Q: What does MACE-MPA-0 (machine-learned potential) give for trigonal TiHfCN (space group P3m1)?
A: The volume is 11 Å³ per atom.

Task: estimate the r²SCAN result for cubic Li2AgSn (space group F-43m).
Answer: volume 18 Å³ per atom
As measured, it has a volume of 17.58 Å³/atom (diffraction).